Simulation summary

## Hf3Si2 [P4/mbm]
r2SCAN+rVV10 results
mean atomic volume: 17.8 Å^3/atom

## thallium tetrathiophosphate [Pnma]
LDA results
mean atomic volume: 24.4 Å^3/atom
experiment: volume = 26.53 Å³/atom (diffraction)

## Pt5Se4 [P21/c]
HSE06, corrected for spin-orbit coupling results
formation energy: -0.40 eV per atom
experiment: formation enthalpy = -265.4 kJ/mol (298 K)

## double perovskite barium gadolinium niobate [I4/m]
PBE results
spin magnetic moment μS on the gadolinium atom: 6.78 μB